Simulation summary

TlPSSe₂ [Immm]
functional: PET-OMAD-S (machine-learned potential)
volume: 25.5 Å³/atom

SrCu₂Te₂ [I4/mmm], -1.2% [100] uniaxial strain
functional: HSE12s+SOC
remark: without LO-TO splitting
highest zone-center phonon: 137 cm-1

Ga4CO4 [I-4], +0.5% uniaxial strain along [110]
functional: PBEsol
energy relative to the unstrained cell: 0.114 meV/atom
uniaxial stress, positive in tension: 0.575 GPa

RbLi₂SbBr₆ [R3̄], +0.8% biaxial strain parallel to (0001)
functional: r2SCAN
volume: 35.0 Å³/atom

Sr8Co3Ru [Pm-3m], on the lattice of Sr8RuIr3
functional: r2SCAN
remark: doubtful
lowest optical phonon at the zone centre (negative if imaginary): -29.61 cm⁻¹

AlNi [R3̄m]
functional: r2SCAN
density of states within about 0.2 eV of the Fermi level: 0.389 states/eV per atom
mean Fermi velocity: 6.465 10⁵ m/s

BaOsAsO6 [P312]
functional: GAM
remark: not the ground state
formation energy: -1.37 eV/atom

Ba₂CuO₃ [Immm]
functional: r2SCAN
density: 6.278 g/cm³
mean distance to the nearest neighbour: 2.200 Å
lattice constant a: 3.798 Å
lattice constant b: 4.116 Å
mean distance from the Ba site to its 7 nearest neighbours: 2.755 Å

Ba₂ZnO₂BrCl [Cm]
functional: HISS+SOC
transverse speed of sound in a polycrystal: 1.938 km/s
elastic Debye temperature: 223.2 K

SrSnHgO₂I₂ [Cm]
functional: MACE-MPA-0 (machine-learned potential)
volume: 27.0 Å³/atom

Ca4BiTe2Br [I4/mmm]
functional: HSE06
lattice constant a: 6.344 Å
lattice constant c: 12.89 Å
density: 4.508 g/cm³
mean distance to the nearest neighbour: 3.146 Å
shortest distance from Br to its first shell of neighbours: 3.172 Å
longest distance from Br to its first shell of neighbours: 3.347 Å

BaPtAs [P6̄m2]
functional: HSE06
density of states within about 0.2 eV of the Fermi level: 0.447 states/eV per atom
mean Fermi velocity: 6.248 10⁵ m/s

CuGa₃As₂Te₂ [P4̄m2]
functional: r2SCAN
computed band gap: 0.35 eV

LaYO₄ [P1], +1.5% biaxial strain parallel to (010)
functional: r2SCAN
energy relative to the unstrained cell: 3.649 meV/atom
mean in-plane stress, positive in tension: 2.701 GPa

Ca₂GeSe₃ [P3̄m1], constrained to the Ca₂SnSe₃ lattice
functional: HSE06
computed band gap: 2.22 eV

La₂GaTe [R3̄m]
functional: PET-MAD-S 1.6 (machine-learned potential)
volume: 33.0 Å³/atom

lithium niobate-type magnesium metatitanate
functional: SG4
mean electronic relative permittivity: 5.116
long-wavelength refractive index (mean over directions): 2.262
birefringence (extraordinary less ordinary index): -0.120
expt.: MgTiO3 (geikielite (hexagonal), R-3): refractive index = 2.19 (mean index)

Li₂MgHgN₂ [R3m]
functional: r2SCAN
density: 6.316 g/cm³
mean distance to the nearest neighbour: 2.166 Å
lattice constant a: 3.573 Å
lattice constant c: 19.03 Å
mean distance from the Hg site to its 10 nearest neighbours: 2.530 Å

Ni2PtTe6 [R-3]
functional: r2SCAN
bulk modulus: 45 GPa

AgZrRuRh [F4̄3m]
functional: r2SCAN
volume: 16.2 Å³/atom

zirconium oxide (ZrO₂) [C2/m]
functional: HSE06+BSE
binding energy of the lowest direct exciton: 0.950 eV
energy of the lowest bright exciton: 5.138 eV
refractive index at 589 nm with excitons: 2.043
expt.: ZrO2 (phase not stated): refractive index = 2.2 (at 633 nm)

Cd2Hg3S3Se2 [Imm2], +2.4% biaxial strain in the (001) plane, other dimensions held
functional: HSE12s
computed band gap: 0.76 eV

In2Ga2SbAs3 [C2]
functional: PET-MAD-S 1.6 (machine-learned potential)
longitudinal speed of sound in a polycrystal: 4.149 km/s
transverse speed of sound in a polycrystal: 2.344 km/s
elastic Debye temperature: 258.9 K

thortveitite-type indium pyrosilicate
functional: DD-r2SCANH
computed smallest direct gap: 6.326 eV

Au₂In₃Ag [P4̄m2]
functional: PBEsol
lowest optical phonon at the zone centre (negative if imaginary): 42.91 cm⁻¹
resistivity from phonons at 300 K (in the basal plane): 9.829 μΩ cm
resistivity from phonons at 300 K (along c): 11.43 μΩ cm
electron-phonon coupling constant λ: 0.496
electrons' mean free path at 300 K: 10.98 nm

TiIrBi [F4̄3m]
functional: MS2
computed smallest direct gap: 0.837 eV

Ca₂AuSi [Fm3̄m]
functional: vdW-DF-cx
computed band gap: 0.00 eV

Pb₂HfNbO₆ [R3m]
functional: HSE06
remark: without LO-TO splitting
highest zone-center phonon: 778 cm-1

chalcopyrite AgInS2 [I-42d]
functional: LDA
volume: 23.0 Å³/atom
expt.: volume = 24.16 Å³/atom (diffraction)

Rb₂SeI₆ [Fm3̄m]
functional: r2SCAN
electron effective mass: 0.25 m_e

InSbS₄ [I4̄]
functional: PET-OMat-S (machine-learned potential)
volume: 31.0 Å³/atom

CrSn2 [I4/mmm]
functional: SCAN
computed band gap: 0.16 eV